First-principles data

Compound & Space group & System & experiment & Functional & Remark & Result \\
\hline
Cd₂Zr & I4/mmm & - & - & GGA-PBEsol & - & heat of formation -0.15 eV/atom \\
CoFePd₂ & Pmmm & Cu substitutional on Fe, 1/8 substitution & - & GGA-PBE & - & D(E) averaged from about 0.4 eV below to about 0.4 eV above E_F 0.994 states/eV per atom; spin polarization near the Fermi level -67.60 %; net spin magnetic moment per cell 42.46 Bohr magnetons; maximum atom-resolved spin moment 3.126 Bohr magnetons \\
M'-YTaO4 & P2/c & - & YTaO4 (C2/c): band gap 5.0 eV (transmittance) & PBE0@PBE & - & computed minimum direct energy gap 7.083 eV \\
KLaIrO4 & I4mm & - & - & GGA-PBEsol & doubtful & D(E) averaged from about 0.4 eV below to about 0.4 eV above E_F 0.438 states/eV per atom \\
BeGeAsP & I212121 & - & - & PET-MAD-S 1.6 (machine-learned potential) & - & modulus of rigidity (Hill average) 56.32 GPa; Hill Young's modulus E_H 135.4 GPa; maximum phonon frequency at Γ (simulation cell) 564.1 cm-1; VRH Poisson's ratio 0.202; aggregate compressional wave velocity V_P 6.020 km/s; transverse wave speed c_T in a polycrystalline solid 3.679 km/s \\
Bi4S4BrCl3 & Pm & - & - & PBE+D3(BJ) & - & Br–neighbour distance averaged over the 2 closest atoms 3.042 angstrom; Cl–neighbour distance averaged over the 2 closest atoms 2.917 angstrom \\
Fe₄NiPd₃Pt₄ & P1 & - & - & EAM (force field) & - & modulus of rigidity (Hill average) 59.93 GPa; Hill Young's modulus E_H 164.2 GPa; maximum phonon frequency at Γ (simulation cell) 245.6 cm-1; enthalpy of mixing ΔH_mix from the Cm end members FePtNi and FePtPd 21.50 meV atom⁻¹; VRH Poisson's ratio 0.370; aggregate compressional wave velocity V_P 4.489 km/s \\
ordered Ta₀.₅Nb₀.₅N & Pc & - & - & GGA-PBE & - & density 11.46 g/cm^3; mean distance to the closest neighbouring atom 2.220 angstrom; lattice parameter a 4.120 angstrom; b-axis length 4.120 angstrom; unit-cell parameter c 5.552 angstrom; β (conventional cell) 111.8 ° \\
ordered Hg₀.₂₅Zn₀.₇₅S & P3m1 & neutral Hg-on-Zn antisite defect (site 1 of 6), 48 atoms per supercell & - & GGA-PBEsol & - & average outward displacement of the defect's nearest neighbors 0.177 angstrom; max. displacement of host atoms 0.231 angstrom \\
PtPdGe2 & Pmn21 & - & - & GGA-PBE & - & cell volume per atom 16.7 A^3/atom \\
BaO₁₂PbSr₂Ti₄ & P4/mmm & - & - & r²SCAN & doubtful: the cell and its end members may not have kept one structure & enthalpy of mixing ΔH_mix from the P4/mmm end members BaSrTi₂O₆ and PbSrTi₂O₆ 0.241 meV atom⁻¹ \\
Si₈TaTi₃ & C222 & Mn substitutional on Ti (site 2 of 2), 1/6 substitution & - & r²SCAN & doubtful: it includes the strain energy of another functional's geometry & substitutional energy 1.63 eV \\
tantalum disilicide (TaSi₂) & - & (0001)-oriented slab, roughly 9 angstroms thick & - & optB86b-vdW & - & work function 4.35 eV \\
MoNbSe₄ & Cm & two-dimensional crystal, 2 monolayers & - & PBE+D3(BJ) & - & energy of cleavage 0.67 J/m2 \\
(001)-oriented orthorhombic SnTi₃ surface & - & thickness t = 4.7 Å & - & GGA-PBE & - & work function 4.22 eV \\
AgIn3 & P63/mmc & Mn substituting for Ag, 1 in 6 & - & GGA-PBEsol & - & substitutional energy 1.21 eV \\